Task: estimate the r2SCANh result for orthorhombic BiTaO$_4$.
Answer: calculated E$_{gap}$ 4.37 eV
As measured, BiTaO4 (phase not stated) has a band gap of 2.7 eV.

Task: estimate the r2SCANh result for ilmenite-type MgSnO$_3$.
Answer: calculated E$_{gap}$ 4.48 eV
As measured, MgSnO3 (phase not stated) has an optical gap of 3.38 eV (film, direct allowed, spray-deposited from 1:1 Mg:Sn solution, annealed at 500 C, Tauc plot).

Task: estimate the HSE06 result for ZnCN2 (I-42d).
Answer: calculated E$_{gap}$ 4.85 eV
In experiments on it, the band gap is 4.32 eV (indirect gap).

Task: estimate the r2SCANh result for BaAg2SnS4 (I222).
Answer: calculated E$_{gap}$ 1.42 eV
As measured, it has a band gap of 1.88 eV (orthorhombic, single crystal).

Q: What does HSE06 give for LaCCl (C2/m)?
A: The calculated E$_{gap}$ is 0.00 eV.

Task: estimate the HSE06 result for Tl$_2$Ag$_2$SnTe$_4$ (Fmm2).
Answer: calculated E$_{gap}$ 0.98 eV

Q: What does GW (G₀W₀@r2SCAN) give for SrAuO2 (C2/m) (start: r²SCAN)?
A: The calculated E$_{gap}$ is 3.16 eV.

Q: What does HSE06 give for K2AgIrBr6 (P-3m1)?
A: The calculated E$_{gap}$ is 2.75 eV.

Q: What does HSE06 give for Al$_4$SnO$_8$ (C2/m)?
A: The calculated E$_{gap}$ is 5.53 eV.

Task: estimate the r2SCAN+U result for LiMn$_2$P$_3$O$_{10}$ (P2$_1$/m).
Answer: calculated E$_{gap}$ 4.60 eV

Q: What does r2SCAN+rVV10 give for HgAu$_2$GeTe$_3$Se (Cm)?
A: The calculated E$_{gap}$ is 0.00 eV.

Task: estimate the HSE06 result for Bi$_4$MgO$_9$ (P2/c).
Answer: calculated E$_{gap}$ 2.59 eV

Q: What does DD-r2SCANH give for AlV$_3$O$_9$ (C2/c)?
A: The calculated E$_{gap}$ is 5.09 eV.

Task: estimate the HSE06+D3 result for AgBe2AlTe4 (I-42m).
Answer: calculated E$_{gap}$ 2.33 eV

Task: estimate the HSE06 result for spinel ZnFe$_2$O$_4$.
Answer: calculated E$_{gap}$ 3.28 eV
Measurements on it find a band gap of 1.96 eV.

Q: What does DD-RSH-CAM with spin-orbit coupling give for Y$_6$WO$_{12}$ (R$\bar{3}$)?
A: The calculated E$_{gap}$ is 5.71 eV.

Task: estimate the r2SCAN+rVV10 result for CaLa$_2$Sb$_2$ (P4/mbm).
Answer: calculated E$_{gap}$ 0.00 eV

Task: estimate the HSE06 result for chalcopyrite InGaP$_2$.
Answer: calculated E$_{gap}$ 1.96 eV
Experiment gives InGaP2 (phase not stated) a band gap of 1.83 eV (p-type).

Task: estimate the HSE06+D3 result for Sb$_2$SeS$_2$ (R$\bar{3}$m).
Answer: calculated E$_{gap}$ 0.69 eV
When Sb2SeS2 (alloy, Pnma) is measured, the band gap is 1.42 eV (film, optical transmission).

Task: estimate the HSE06 result for Cu$_2$HgIn$_2$S$_5$ (Cm).
Answer: calculated E$_{gap}$ 0.80 eV

Task: estimate the r2SCANh result for CdZnGe$_2$P$_4$ (I$\bar{4}$).
Answer: calculated E$_{gap}$ 1.88 eV

Task: estimate the G0W0 with spin-orbit coupling result for perovskite BiRhO$_3$.
Answer: calculated E$_{gap}$ 1.19 eV
In experiments on it, the band gap is 1.3 eV (powder, diffuse reflectance).

Q: What does HSE06 give for CdZn$_3$S$_4$ (P$\bar{4}$3m)?
A: The calculated E$_{gap}$ is 2.94 eV.
In experiments on Cd0.25Zn0.75S (alloy, P63mc), the band gap is 3.2 eV (film, optical absorption).

Task: estimate the DD-r2SCANH with spin-orbit coupling result for Sr$_9$Cu$_2$Zn$_4$O$_{14}$ (C2/m).
Answer: calculated E$_{gap}$ 4.61 eV

Q: What does HSE06 give for defect chalcopyrite ZnGa$_2$S$_4$?
A: The calculated E$_{gap}$ is 3.60 eV.

Q: What does DD-r2SCANH with spin-orbit coupling give for Cu2CdSiTe2S2 (C2)?
A: The calculated E$_{gap}$ is 1.61 eV.

Q: What does r2SCAN give for scheelite-type PrAsO$_4$ (remark: 4f levels left out)?
A: The calculated E$_{gap}$ is 5.03 eV.

Q: What does HSE06 give for chalcopyrite ZnSiN$_2$?
A: The calculated E$_{gap}$ is 4.59 eV.

Task: estimate the HSE06 with spin-orbit coupling result for In$_2$S$_5$ (C2/m).
Answer: calculated E$_{gap}$ 1.79 eV

Q: What does HSEsol give for Bi2Sn2Te5 (P-3m1) (remark: without spin-orbit coupling)?
A: The calculated E$_{gap}$ is 0.60 eV.

Q: What does r2SCAN give for CuZn$_2$AlTe$_4$ (I$\bar{4}$)?
A: The calculated E$_{gap}$ is 1.53 eV.

Q: What does HSE06 give for CaAu2O4 (I41/a)?
A: The calculated E$_{gap}$ is 3.35 eV.